{"formula": "hexagonal chromium disilicide", "experiment": "volume = 12.02 Å³/atom (diffraction)", "xc": "vdW-DF2", "volume [Å³/atom]": 12.5}
{"formula": "K₂AgVS₄", "sg": "#70", "experiment": "volume = 26.18 Å³/atom (diffraction)", "xc": "revPBE+D3", "volume [Å³/atom]": 24.6}